Compound & Symmetry & System & Method & Remark & Result & expt. \\
\hline
InGaZnO4 & R3m & under uniaxial strain of -2% in the [0001] direction & PET-OMAD-S+D3(BJ) (machine-learned potential) & - & V/N 11.4 Å3/atom & - \\
ZrNb2Mn & Immm & - & PBEsol & without LO-TO splitting & highest optical phonon frequency at Γ 244 cm^-1 & - \\
Hf3TaP & Pm-3m & - & SOGGA & - & V/N 21.0 Å3/atom & - \\
LaRhF6 & R-3 & - & r2SCAN & doubtful: it relaxed to a cell whose proportions differ from the given one's by over 8% & V/N 15.5 Å3/atom & - \\
LaRh3Ga2 & P6/mmm & - & PBEsol & doubtful & density of states within about 0.2 eV of the Fermi energy 0.594 states/eV per atom & - \\
TaMoN & P4/nmm & - & r2SCAN+SOC & - & V/N 12.3 Å3/atom & volume = 12.34 Å³/atom (diffraction) \\
CrAl3 & I4/mmm & - & HSE06 & - & V/N 15.3 Å3/atom & - \\
MgSiO3 & C2/m & - & DD-RSH-CAM & - & calculated electronic band gap 8.92 eV & MgSiO3 (enstatite, Pbca): band gap = 8.8 eV (300 K, normal-incidence specular reflectance) \\
CsAg2Br3 & Immm & at the lattice parameters of CsAg2Cl3 & HSE06 & - & calculated direct band gap 3.393 eV & - \\
Sr2PdPtAs2 & Pc & - & rSCAN & doubtful: it includes the strain energy of another functional's geometry & ΔE_mix vs. I41md SrPtAs and I41md SrPdAs -2.310 meV atom⁻¹ & - \\
Co3PdMn4 & Im-3m & - & HSE06 & - & magnetization M 2.74 μB per atom & - \\
Rb2CsRhF6 & Fm-3m & - & B1WC & - & calculated electronic band gap 4.35 eV & - \\
InAl2P2Sb & I-4m2 & - & LDA & - & V/N 24.1 Å3/atom & - \\
InGa2Ge & Pmmm & - & SevenNet-l3i5 (machine-learned potential) & - & heat of formation 0.11 eV per atom & - \\
RbN3 & R-3m & - & mBJ & doubtful & conduction-band effective mass 1.45 m_e & - \\
H2GaCl5 & P1 & - & rVV10 & - & bulk modulus B_0 9 GPa & - \\